Simulation summary

Zr3CN2 (space group C2/m) (+1% uniaxial strain along [100]) was studied in SevenNet-l3i5 (machine-learned potential), where its strain energy E_s equals 1.184 meV/atom and its applied uniaxial stress (σ > 0 for tension) equals 2.992 GPa. Within PET-MAD-S 1.6 (machine-learned potential), rhombohedral LiAgTaNbO₆ (space group R3) (+2% axial strain in the [11̄00] direction) is found to have a strain energy E_s of 2.083 meV/atom and an applied uniaxial stress (σ > 0 for tension) of 2.810 GPa. tetragonal GaAlAs₂ (space group P4/mmm) was studied in PET-OMat-S (machine-learned potential), where its bulk modulus B_0 equals 76 GPa. hexagonal Li₆CoSn₂ (space group P6̄2m) was studied in PBEsol, where its theoretical E_gap equals 0.0 eV. orthorhombic Ti₂N₂O (space group Cmc2₁) (-3% axial strain in the [001] direction) was studied in SevenNet-0 (machine-learned potential), where its V/N equals 16 Å3/atom. tetragonal LuPb₂AsO₆ (space group P4/mmm) (external pressure of 15 GPa) was studied in r2SCAN, where its relative change in volume ΔV/V_0 equals -8.168 %. wurtzite SiGe (space group P6₃mc) (-2.25% axial strain in the [11̄00] direction) was studied in PBEsol, where its V/N equals 21 Å3/atom. Within Stillinger-Weber (force field), trigonal Zn₃S₂Te (space group P3m1) is found to have a lowest optical phonon frequency at Γ (imaginary shown as negative) of 68.45 1/cm. Within PET-OMat-S (machine-learned potential), W2Nb (space group Fmmm) is found to have a V/N of 17 Å3/atom. Within r2SCAN, monoclinic InCu₇O₄ (space group C2/m) is found to have a lowest optical phonon frequency at Γ (imaginary shown as negative) of 33.53 1/cm. trigonal TaSn₂S₆ (space group P3̄m1) (using the TaSn₂Se₆ cell parameters) was studied in LDA, where its electronic DOS in a window of about ±0.2 eV centered on the Fermi energy equals 0.309 states/eV per atom. orthorhombic HfTiO₄ (space group Pmn2₁) was studied in PBEsol, where its V/N equals 19 Å3/atom. Within PBE+D3, trigonal BiLuO₃ (space group P3m1) (remark: without LO-TO splitting) is found to have a highest phonon wavenumber at q = 0 (without LO–TO splitting) of 470 1/cm. trigonal ReMoS₂Te₂ (space group P3m1) was studied in PBE, where its electronic DOS in a window of about ±0.2 eV centered on the Fermi energy equals 0.428 states/eV per atom. monoclinic AlScO₃ (space group C2/m) (external pressure of 12 GPa) was studied in PET-OMAD-S (machine-learned potential), where its V/N equals 9 Å3/atom. In experiments on AlScO3 (Pnma) at ambient pressure, the volume is 9.30 Å³/atom (283 K, diffraction). Within PBEsol, trigonal Y₂InN₃ (space group P3̄m1) (using the Sc₂InN₃ cell parameters) is found to have a bulk modulus B_0 of 334 GPa.